Calculated properties

Task: estimate the HSE result for BaGa2Se4 (space group No. 66).
Answer: theoretical band gap 2.8 eV

Q: What does HSE give for Gd2BiI2 (space group No. 164)?
A: The theoretical band gap is 0.0 eV.

Q: What does HSE give for BaDyCuTe3 (space group No. 63) (remark: 4f levels left out)?
A: The theoretical band gap is 1.1 eV.

Task: estimate the r2SCAN+rVV10 result for CuCdGaS3 (space group Cm).
Answer: theoretical band gap 0.6 eV

Q: What does HSE give for chalcopyrite ZnSiP2 (space group No. 122)?
A: The theoretical band gap is 2.0 eV.
Experimentally, ZnSiP2 (I-42d) has a band gap of 2.1 eV (chalcopyrite, earlier experiments on single crystals).

Q: What does HSE give for wurtzite-derived Zn2PN3?
A: The theoretical band gap is 4.2 eV.
Measurements on Zn2PN3 (Cmc21) find a band gap of 3.7 eV (powder, diffuse reflectance).

Q: What does HSE give for delafossite CuGaO2 (space group R-3m)?
A: The theoretical band gap is 2.4 eV.
When CuGaO2 (R-3m) is measured, the band gap is 2.55 eV (powder, optical absorption).

Q: What does HSE give for CuAlTeS (space group I212121)?
A: The theoretical band gap is 1.8 eV.